Calculated properties

Task: estimate the r2SCAN meta-GGA result for Sr4Mn4Sn3Ge [I4mm] (remark: not the ground state; doubtful).
Answer: formation energy -0.48 eV per atom

Task: estimate the PBEsol+DMFT result for Pd5Ni [P4/mmm].
Answer: largest lasting moment of a d shell in the paramagnet 0.660 μB, largest instantaneous moment of a d shell 1.065 μB and mass enhancement of the quasiparticles 1.546

Task: estimate the DFT (PBEsol) result for hexagonal Ba-Ni-Zn compound BaNiZn [P6₃/mmc, hexagonal].
Answer: volume 23.5 Å³ per atom

Q: What does HSE06 hybrid DFT give for cubic platinum silicide PtSi₂ [Fm3̄m, cubic]?
A: The density of states within about 0.4 eV of the Fermi level is 0.222 states/eV per atom.

Task: estimate the SG4 result for rocksalt lead monotelluride [Fm3̄m, cubic].
Answer: volume 33.1 Å³ per atom
Measurements on it find a volume of 33.73 Å³/atom (diffraction).

Q: What does HSE06 hybrid DFT give for orthorhombic ordered Ta₀.₅Nb₀.₅Mo₄ [Cmmm, orthorhombic]?
A: The calculated band gap is 0.00 eV.

Task: estimate the PET-OMat-S (machine-learned potential) result for orthorhombic Ga₅PAs₂Sb₂ [Imm2, orthorhombic].
Answer: bulk modulus 54 GPa

Q: What does optPBE-vdW give for monoclinic Sr₃BaH₆Br₂ [Cm, monoclinic]?
A: The hole mass (harmonic mean over directions) is 0.392 m_e and the energy of mixing from Ba2H3Br and Sr2H3Br in the P-3m1 structure is 6.863 meV/atom.